Calculated properties

hexagonal zinc monoselenide | GGA-PBE | formation energy -0.7 eV per atom; vs observed: ZnSe (F-43m): formation enthalpy = -163 kJ/mol (298 K)
niobium digermanide in I4/mmm, (001) surface, film thickness 17.0 Å | r²SCAN (remark: doubtful: it includes the strain energy of another functional's geometry) | surface energy 1.2 J/m²
CoCuAl$_3$ in P3m1 | GGA-PBEsol | lowest optical phonon at the zone centre (negative if imaginary) 179.8 cm⁻¹
B$_3$N$_2$P in P3m1, neutral vacancy on the B sublattice (V$_\text{B}$) (next to 4 N), supercell size: 24 atoms | r2SCAN+rVV10 (remark: doubtful) | density of states within about 0.4 eV of the Fermi level 0.107 states/eV per atom
Cd$_3$SSe$_2$ in P$\bar{3}$m1, In dopant on a Cd site (In$_\text{Cd}$) (next to 6 Se), substitution level 1/12 | GGA-PBE | lattice constant a 3.999 Å | lattice constant c 9.803 Å | mean distance from the doped site to its 6 nearest neighbours 2.839 Å | change in volume per atom 0.478 %
hexagonal S₄VW in P6̄m2 | HSE | largest spin moment on one atom 0.988 μB
In₈SSe₆Te in Cm, Teᵢ⁰ defect, 32-atom cell | HSE06@PBE | calculated widest gap near the Fermi level 0.682 eV | calculated gap between filled and empty levels 0.682 eV
wurtzite ZnS in P63mc | GGA-PBEsol (remark: doubtful: it includes the strain energy of another functional's geometry) | formation energy -0.8 eV per atom; vs observed: ZnS (F-43m): formation enthalpy = -206.1 kJ/mol, or -1.068 eV/atom